HSE gives a (110) slab of lithium manganese oxide (LiMn2O4) (C2/m, no. 12) (Li termination above 3 O, from the bulk band edges) an E_vac − E_VBM of 6.76 eV.

r²SCAN+U gives a (101) slab of FeIn(AsO4)2 (I-4m2, no. 119) (Fe termination above 2 O, from the bulk band edges) an EA of 5.24 eV.

r²SCAN gives a (100) slab of lithium niobium oxide (LiNb13O33) (C2/m, no. 12) (half a layer of O termination above Nb, O, half a layer of O, NbO, O, half a layer of O and NbO2) an offset of occupied surface levels above the VB edge of 0.54 eV and a tensile surface stress τ averaged over in-plane directions of 3.3 N/m.

r²SCAN gives palladium diffusing interstitially in α-quartz germanium dioxide (P3121, no. 152) (net charge 0) a migration barrier height along [0 0 1] of 0.44 eV and an E_m (3D, upper bound) of 0.93 eV.

HSE predicts that selenium-site fluorine (FSe) in AlSiSe3 (P-31m, no. 162) has a transition level (−1/+1) above E_v of 1.44 eV and a transition level (−1/+1) below E_c of 1.07 eV.

r²SCAN gives the (11-1) surface of GaRuO4 (P21/c) (ending in O over GaRuO2) a work function φ of 6.67 eV.

r²SCAN gives the neutral yttrium vacancy (VY) in YAG (YAG) (Y-rich) an unrelaxed defect formation energy of 15.88 eV and a change in total magnetization of 3 μ_B.

HSE predicts that the (10-10) surface of Bi3(TeO6)(BO3) (P63) (ending in half a plane of O over half a plane of O and O, from the bulk band edges) has an E_vac − E_VBM of 6.56 eV.

r²SCAN predicts that a (110) slab of bcc sodium (Na termination above Na) has a surface energy σ of 0.23 J m-2. In the lab, Na (Im-3m) shows a mean surface energy of 0.234 J/m² (estimated from the liquid's surface energy at the melting point).

r²SCAN+rVV10 gives potassium tin phosphide (KSnP) (P63mc, no. 186) a nearest-neighbour bond length d(Sn–P) of 2.63 angstrom and a nearest-neighbour bond length d(K–P) of 3.20 angstrom.

r²SCAN predicts that a (10-11) slab of intermetallic Fe7Co (R-3m, no. 166) (half a layer of Fe termination above Fe, Fe, Fe and Co) has a tensile surface stress τ averaged over in-plane directions of 2.8 N/m.

HSE gives a (11-20) slab of tellurium-I (Te termination above 2 Te, from the bulk band edges) an E_vac − E_VBM of 5.01 eV. As measured, Te (P3121) has an ionisation energy of 4.9 eV (photoemission threshold).

HSE predicts that a complex of oxygen-site fluorine and zinc-site magnesium (FO–MgZn) in zinc oxide (ZnO) (remark: shallow levels aren't counted) has a stable charge state for all Fermi levels in the gap of 1 e.

r²SCAN gives a (10-10) slab of intermetallic SrYPd4In2 (P-6m2, no. 187) (SrPd2 termination above YPd2 and, on the other side, 2 In termination above YPd2) an averaged surface energy E_surf of 1.15 J m-2 and an average tensile surface stress (τ_11 + τ_22)/2 of 0.9 N/m.

HSE gives a (21-30) slab of 2H-gallium arsenide (GaAs termination above GaAs, from the bulk band edges) an E_vac − E_VBM of 5.15 eV. In the lab, GaAs (F-43m) shows an ionisation energy of 5.56 eV.

r²SCAN gives a (110) slab of titanium ruthenium germanide (TiRuGe) (Ima2, no. 46) (Ti termination above RuGe) a work function φ of 3.80 eV.

r²SCAN with HSE06 band edges predicts that sulfur-site fluorine (FS) in CdSbS2Cl (Pnma, no. 62) (site 4c at 0.05 0.25 0.61) (remark: further charges may be stable) has a transition level (−1/+1) above E_v of 1.91 eV and a transition level (−1/+1) below E_c of 0.50 eV.

r²SCAN predicts that a (011) slab of intermetallic Y6Co2Ga (Immm, no. 71) (Ga termination above Y) has a work function φ of 3.33 eV.

r²SCAN predicts that Sr3Fe2RuO9 (P-3m1) has an average volume per atom of 11.8 Å³/atom.

r²SCAN with HSE06 band edges gives uranium-site cobalt (CoU) in lithium uranium oxide (Li4UO5) (I4/m, no. 87) (remark: further charges may be stable) a spectral width of the emission at room temperature (e⁻ capture, initial q = -1) of 0.62 eV.

r²SCAN+rVV10 gives the (100) surface of Ag2SnTe2Se (Cmc21) (ending in Te over Ag) a tensile surface stress τ averaged over in-plane directions of 0.1 N/m.

HSE gives oxygen-site sulfur (SO) in antimony phosphate (SbPO4) (P21/m, no. 11) (site 2e at 0.39 0.25 0.55) a donor level (0/+1) above E_v of 0.80 eV and a donor level (0/+1) below E_c of 4.67 eV.

r²SCAN with HSE06 band edges gives sulfur-site phosphorus (PS) in potassium platinum sulfide (KPt2S3) (R-3m, no. 166) (in the growth that favours it most) a midgap formation energy of 1.24 eV.

r²SCAN+U gives the random-alloy phase of Ca(V0.75Cr0.25)2O4 (P21/c, no. 14) an average volume per atom of 10.5 Å³/atom.

r²SCAN predicts that the (11-20) surface of YNi2Al3 (P6/mmm) (ending in 2 Al over Al) has a work function φ of 4.35 eV.

r²SCAN gives a (10-11) slab of hafnium aluminum nitride (Hf5Al3N) (P63/mcm, no. 193) (half a layer of HfAl termination above HfAl and Hf) a surface energy σ of 2.13 J m-2.

r²SCAN gives a (11-1) slab of lutetium copper oxide (LuCu2O4) (C2/c, no. 15) (O termination above O and 3 Cu, from the bulk band edges) an E_vac − E_VBM of 6.82 eV.

r²SCAN with HSE06 band edges predicts that lithium-site iron (FeLi) in lithium aluminum nitride (Li3AlN2) (Ia-3, no. 206) has a double donor level (+1/+2) above E_v of 1.45 eV, a double donor level (+1/+2) below E_c of 2.70 eV, a donor level (0/+1) above E_v of 2.96 eV and a donor level (0/+1) below E_c of 1.19 eV.

r²SCAN predicts that a (10-11) slab of intermetallic Mg3Au (P-3c1, no. 165) (Mg termination above MgAu and Au) has a work function φ of 3.63 eV.

r²SCAN gives the (011) surface of Ba3InGaSn2 (Imm2) (ending in Ba over Sn and In) a work function φ of 2.41 eV.

HSE predicts that S on Zn's site in ZnAl2S4 (Fd-3m) has a double donor level (+1/+2) above E_v of 0.60 eV, a double donor level (+1/+2) below E_c of 2.83 eV, a donor level (0/+1) above E_v of 0.68 eV, a donor level (0/+1) below E_c of 2.75 eV, an acceptor level (−1/0) above E_v of 2.09 eV and an acceptor level (−1/0) below E_c of 1.35 eV.

r²SCAN predicts that the neutral niobium vacancy (VNb) in 211 MAX phase Nb2AlC (Nb-rich) has an unrelaxed defect formation energy of 4.40 eV and a change in total magnetization of 0.0 μ_B.